orthorhombic In₃CdGeN₅ (P222₁)
functional: r2SCAN meta-GGA
ΔHf: -0.08 eV/atom

tetragonal barium titanium oxide Ba₃TiO₅(100) surface (P4/ncc)
functional: r2SCAN+U
surface energy σ: 0.67 J/m2

tetragonal Na-Ca-Pt compound Na₂CaPt₂ (I4/mmm)
functional: r2SCAN meta-GGA
ΔHf: -0.39 eV/atom

perovskite strontium hafnium sulfide (Pnma)
functional: r2SCAN meta-GGA
calculated Eg (direct): 1.81 eV

tetragonal nickel platinum zinc germanide Ni₂Pt₂Zn₃Ge(103) surface (P4/mmm), NM calculation
functional: r2SCAN meta-GGA
surface energy σ: 1.32 J/m2

tetragonal Ta-Cu-Ga compound TaCuGa₂ (P4/mmm)
functional: RPA on RPBE's orbitals, for r2SCAN's lowest face
RPA surface energy: 1.83 J/m2

orthorhombic CaYAlO₄ (calcium yttrium aluminate) (Pnma)
functional: PBEsol ΔSCF, scaled to measurement
estimated lowest 4f→5d absorption energy of Ce³⁺: 3.21 eV

orthorhombic zirconium molybdenum nitride ZrMo₃N₆ (Pmn2₁)
functional: r2SCAN meta-GGA
magnetic moment: 0.00 μB per atom

monoclinic lithium lutetium bismuth oxide LiLu₂BiO₆(112) surface (P2₁/c)
functional: r2SCAN meta-GGA
remark: perhaps lowered by a distortion
surface energy σ: 1.11 J/m2

monoclinic HgAg₂GeTeS₃(010) surface (Cm)
functional: r2SCAN+rVV10
surface energy σ: 0.46 J/m2

tetragonal Zn₂SbI (I-42d)
functional: r2SCAN+rVV10
donor level depth EC − ED (hydrogenic model): 12.0 meV
aB* of a hydrogen-like donor: 47.7 Å
static dielectric constant for point-charge screening: 12.5

WFeBa₂O₆ double perovskite(100) surface (Fm-3m)
functional: r2SCAN meta-GGA
surface energy σ: 1.18 J/m2

Zr3Ge2C2 (R-3m)
functional: DFT (PBEsol)
shear modulus of elasticity: 83 GPa
E-modulus: 210 GPa

trigonal Ti₃CN (P3₁12)
functional: r2SCAN meta-GGA
shear modulus of elasticity: 132 GPa
E-modulus: 324 GPa

tetragonal TaInSrBaO₆ (I-4)
functional: r2SCAN meta-GGA
ΔHf: -2.96 eV/atom

hexagonal Mg-Rh-Sn compound Mg₂RhSn (P6₃/mmc)
functional: r2SCAN meta-GGA
calculated band gap: 0.00 eV

tetragonal LaBa₂SF₅(102) surface (P4/nmm)
functional: r2SCAN meta-GGA
VBM depth below vacuum: 4.67 eV

defect stannite cadmium indium telluride
functional: r2SCAN meta-GGA
electronic dielectric permittivity εel (r2SCAN meta-GGA): 8.58

monoclinic Al₂SbAs (C2)
functional: r2SCAN+rVV10
magnetic moment: 0.00 μB per atom

tetragonal barium yttrium copper oxide Ba₃YCu₄O₈ (P4/mmm)
functional: r2SCAN meta-GGA
volume: 15.0 Å³ per atom

cubic In₅LiSe₄S₄ (F-43m)
functional: GLLB-SC
calculated GLLB-SC band gap: 0.88 eV

hexagonal platinum boride Pt₂B(10-10) surface (P6₃/mmc), slab: large
functional: r2SCAN meta-GGA
r²SCAN ΔE_ads(H): -0.41 eV
DFT-r2SCAN CH₃ adsorption energy: -0.18 eV
difference in adsorption energy (H minus CH₃) at the r2SCAN level: -0.22 eV

trigonal HfCs₁₂SiTe₂F₁₆(01-12) surface (P-3m1)
functional: band alignment in G0W0 (on r2SCAN's bands)
remark: the crystal distorts in a learned potential
IP (G0W0, most stable surface): 3.68 eV
G0W0 electron affinity: -1.19 eV

orthorhombic nickel iridium phosphide NiIrP₆ (Pmmn)
functional: r2SCAN meta-GGA
volume: 15.6 Å³ per atom

hexagonal Sc-Pt-In compound ScPt₂In (P6₃/mmc)
functional: r2SCAN meta-GGA
ΔHf: -0.99 eV/atom

trigonal yttrium oxide Y₃O₂ (P-3m1)
functional: r2SCAN meta-GGA
bulk modulus B0: 76 GPa

tetragonal Sc-Fe-Pt compound ScFePt₂ (I4/mmm), neutral vacant Fe site
functional: r2SCAN meta-GGA
M_tot(with vacancy) − M_tot(pristine): -2.63 Bohr magnetons

monoclinic strontium calcium aluminum nitride SrCa₂Al₂N₄ (C2)
functional: PBEsol ΔSCF, scaled to measurement
estimated lowest 4f→5d absorption energy of Ce³⁺: 1.93 eV

CaPtO3 (Cmcm)
functional: r2SCAN meta-GGA
volume: 11.4 Å³ per atom
measured: volume = 11.40 Å³/atom (diffraction)

trigonal lithium dysprosium arsenide Li₃DyAs₂ (P-3m1)
functional: HSE06 hybrid DFT
remark: 4f levels left out
calculated band gap: 0.59 eV

trigonal LiTlBaMgMoO₁₂P₂ (P-3)
functional: HSE06 hybrid DFT
calculated Eg (direct): 4.33 eV
calculated fundamental gap including spin–orbit effects: 4.28 eV

cubic Yb-Cu-Zn compound Yb₆Cu₂₂Zn (Fm-3m)
functional: r2SCAN meta-GGA
ΔHf: -0.17 eV/atom